compound; space group; case; method; remark; result; expt.
Sn2Ge2SeTe3; Cm; -; HSE06@PBE; -; calculated bandgap energy 0.4 eV; -
ZnHgI4; P-4m2; -0.8% uniaxial strain along [100]; SevenNet-0+D3(BJ) (machine-learned potential); -; volume 38 Å³/atom; -
Nb₂Mo₃; C2/m, monoclinic; +1% uniaxial strain along [100]; r²SCAN; -; "lattice parameter along the a axis 13.33 angstrom; b lattice parameter 4.501 angstrom; lattice parameter c 2.780 angstrom; density 9.535 g/cc; mean nearest-neighbor separation 2.755 angstrom; minimum first-shell distance around Mo 2.737 angstrom"; -
VHfZrNbO8; I-4; at 6 GPa; r²SCAN; -; volume change -2.913 %; -
Ca₂AsCl; P3m1, trigonal; -; GGA-PBEsol; -; effective mass of electrons 0.32 mₑ; -
NiAg; P-6m2, hexagonal; -; r²SCAN; -; "N(E_F) 0.892 states/eV per atom; avg. Fermi velocity v_F 3.435 10⁵ m/s"; -
cubic SrTiO₃; -; -; B3LYP; -; calculated bandgap energy 3.5 eV; band gap 3.2 eV (298 K)
orthorhombic perovskite BaTiO₃; -; -; rigid-ion Morse (force field); doubtful; volume 13 Å³/atom; volume 12.85 Å³/atom (diffraction)